Computed values

r²SCAN run on HfWO₅ (hafnium tungsten oxide) [C2/m], Cm-ordered, unlike-pair fraction 86% finished: mean atomic volume = 14 Å^3/atom
HSE run on Nb₃Ru₄Ni intermetallic [I4/mmm] finished: calculated energy gap = 0.0 eV
HSE06+D3 run on C₅H₈O₃ [C2/c] finished: cell length a = 11.24 angstrom, b-axis length = 6.791 angstrom, c-axis length = 7.273 angstrom, density ρ = 1.415 g/cm3, average nearest-neighbor distance = 1.134 angstrom, β angle of the conventional unit cell = 101.0 ° [experimental value: a = 11.321, b = 6.851, c = 7.316 Å (single crystal, 100 K, single-crystal diffraction, on the paper's own axes)]
r²SCAN run on UCu₂As₂ (uranium copper arsenide) [P3̄m1] finished: mean atomic volume = 19 Å^3/atom